Crystal & Space group & System & Method & Remark & Result & lab value \\
\hline
Zr$_{2}$NbAu & P4/mmm & - & hybrid DFT (HSE06) & doubtful & mean magnitude of the group velocity on the Fermi surface 4.381 10⁵ m/s & - \\
TaW$_{4}$ & R$\bar{3}$m & +1% biaxial strain in the (11-20) plane & EAM (force field) & - & wavenumber of the lowest-lying optical phonon at the Brillouin zone centre (negative if imaginary) 134.8 cm-1 & - \\
AuAg$_{2}$Zn & I$\bar{4}$m2 & - & HSEsol & - & mean atomic volume 16.1 Å3/atom & - \\
Sn$_{3}$GeSi$_{6}$ & R3m & +2.25% shear strain between [0001] and [11-20] & r²SCAN+D3(BJ)-ATM & - & strain energy 1.677 meV atom⁻¹; shear stress 0.981 GPa & - \\
Hf$_{2}$Rh & I4/mcm & - & revTPSS & - & calculated energy band gap 0.00 eV & Hf2Rh (Ti2Ni type, Fd-3m): band gap 0 eV (a metal, no gap) \\
Mg$_{5}$OSe$_{4}$ & I$\bar{4}$m2 & - & optB86b-vdW & - & m$_{h}$* (harmonic average over directions) 1.454 m0 & - \\
Sr$_{2}$Ni$_{3}$AuZn$_{4}$ & Amm2 & - & DFT (r2SCAN) & doubtful & E$_{mix}$ (ref. SrAu$_{2}$Zn$_{2}$ and SrNi$_{2}$Zn$_{2}$, both I4/mmm) -5.255 meV atom⁻¹ & - \\
Cu$_{2}$InGaSe$_{2}$O$_{2}$ & Fmm2 & - & DFT (PBEsol) & - & mean atomic volume 16.9 Å3/atom & - \\
Al$_{3}$N$_{2}$P & P31m & - & PET-OMat-S (machine-learned potential) & - & G$_{H}$ 78.75 GPa; Young's modulus (Voigt–Reuss–Hill average) 197.7 GPa; elastic modulus C$_{11}$ 243.6 GPa; elastic modulus C$_{12}$ 83.99 GPa; elastic modulus C$_{13}$ 73.28 GPa; elastic modulus C$_{33}$ 264.5 GPa & - \\
In$_{2}$Ga$_{3}$NAs$_{4}$ & R3m & +3% biaxial strain in the (0001) plane & DFT (PBEsol) & - & strain energy 16.91 meV atom⁻¹; mean in-plane normal stress in the tension-positive convention 3.901 GPa & - \\
HfW & Fd$\bar{3}$m & - & OFR2 & - & density of states N(E) averaged over approximately E$_{F}$ ± 0.2 eV 1.081 states/eV per atom; mean magnitude of the group velocity on the Fermi surface 5.451 10⁵ m/s & - \\
Sr$_{2}$MgB$_{2}$S$_{6}$ & C2/m & - & TASK & - & electron effective mass m* 0.87 m0 & - \\
ZrNbGaC & P$\bar{6}$m2 & - & WC & - & density of states N(E) averaged over approximately E$_{F}$ ± 0.2 eV 0.351 states/eV per atom & - \\
Ca$_{2}$GeAl & Cmcm & - & hybrid DFT (HSE06) & - & density of states N(E) averaged over approximately E$_{F}$ ± 0.2 eV 0.410 states/eV per atom & - \\
Na$_{3}$CdF$_{6}$ & R3 & - & BEEF-vdW & - & mean atomic volume 15.3 Å3/atom & - \\
Cs$_{2}$Pb$_{2}$I$_{2}$Cl$_{3}$Br & Amm2 & - & DFT (PBEsol) & - & transverse sound velocity v$_{t}$ of the polycrystalline aggregate 1.330 km s⁻¹; elastic Debye temperature θ$_{D}$ 130.9 K & - \\
C$_{2}$BiO$_{3}$ & C2/m & -0.8% biaxial strain in the (100) plane & r²SCAN+D3(BJ) & - & strain energy 0.797 meV atom⁻¹; mean in-plane normal stress in the tension-positive convention -1.179 GPa & - \\
LiYS$_{2}$ & I4$_{1}$/amd & -1.6% biaxial strain in the (001) plane & hybrid DFT (HSE06) & - & calculated minimum direct band gap 2.969 eV & - \\
PdCuZn$_{2}$ & Fm$\bar{3}$m & - & DFT (PBEsol) & - & density of states N(E) averaged over approximately E$_{F}$ ± 0.2 eV 0.304 states/eV per atom; mean magnitude of the group velocity on the Fermi surface 11.25 10⁵ m/s; direction-averaged Drude plasma frequency 8.948 eV; directionally averaged resistivity–mean free path product 7.093 10⁻¹⁶ Ω m² & - \\
gadolinium orthogallate (GdGaO$_{3}$) & R3c & - & MACE-MPA-0 (machine-learned potential) & doubtful: the cell and its end members may not have kept one structure & E$_{mix}$ (ref. Ga$_{2}$O$_{3}$ and Gd$_{2}$O$_{3}$, both R$\bar{3}$c) 13.98 meV atom⁻¹ & - \\
Zn$_{2}$PN$_{3}$ & Cmc2$_{1}$ & - & r²SCAN+D3(BJ) & - & relative permittivity ε$_{r}$ (electronic contribution, averaged over directions) 5.020; zero-frequency electronic refractive index (directional average) 2.240 & - \\
CrAu$_{3}$ & Pm$\bar{3}$m & - & rSCAN & - & density of states N(E) averaged over approximately E$_{F}$ ± 0.2 eV 0.325 states/eV per atom; mean magnitude of the group velocity on the Fermi surface 6.805 10⁵ m/s; spin polarization near the Fermi level -17.46 %; highest spin magnetic moment among all atomic sites 4.009 Bohr magnetons & - \\
LaZrZnCd & I4/mmm & - & hybrid DFT (HSE06) & - & calculated energy band gap 0.00 eV & - \\
Mg$_{2}$AuAg & P4/mmm & - & DFT (PBEsol) & - & (ρλ)_ab 9.514 10⁻¹⁶ Ω m²; ρ × λ parallel to the c axis 9.261 10⁻¹⁶ Ω m²; Poisson's ratio (Voigt–Reuss–Hill average) 0.328; longitudinal sound speed in the polycrystalline material 3.880 km s⁻¹; transverse sound velocity v$_{t}$ of the polycrystalline aggregate 1.965 km s⁻¹; elastic Debye temperature θ$_{D}$ 252.9 K & - \\
HfNiP & P$\bar{6}$m2 & -1.2% biaxial strain in the (0001) plane & DFT (PBEsol) & - & wavenumber of the lowest-lying optical phonon at the Brillouin zone centre (negative if imaginary) 137.8 cm-1 & - \\
Cs$_{3}$LiMoWO$_{8}$ & P3m1 & - & hybrid DFT (HSE06) & - & mean atomic volume 21.4 Å3/atom & - \\
β-gallium oxide & - & +2% uniaxial strain along [010] & PBE0 & - & calculated energy band gap 4.80 eV & unstrained Ga2O3 (β, C2/m): band gap 4.6 eV \\
GaTe & R3m & - & HSE06+D3(BJ) & - & calculated energy band gap 0.98 eV & GaTe (C2/m): band gap 1.66 eV (298 K) \\
zinc-blende cadmium telluride & - & - & PET-OMat-S (machine-learned potential) & - & mean atomic volume 36.4 Å3/atom & volume 34.01 Å³/atom (diffraction) \\
Pt$_{3}$Pd$_{2}$ & P$\bar{3}$m1 & - & hybrid DFT (HSE06) & without LO-TO splitting & top zone-centre optical mode 204 cm-1 & - \\
Ta3Mo2Rh & P4/mmm & - & DFT (PBEsol) & - & K$_{0}$ 248 GPa & - \\
zinc-blende ZnTe & - & +1.6% uniaxial strain along [111] & DFT (r2SCAN) & - & strain energy 1.861 meV atom⁻¹; uniaxial stress (tension positive) 1.306 GPa & - \\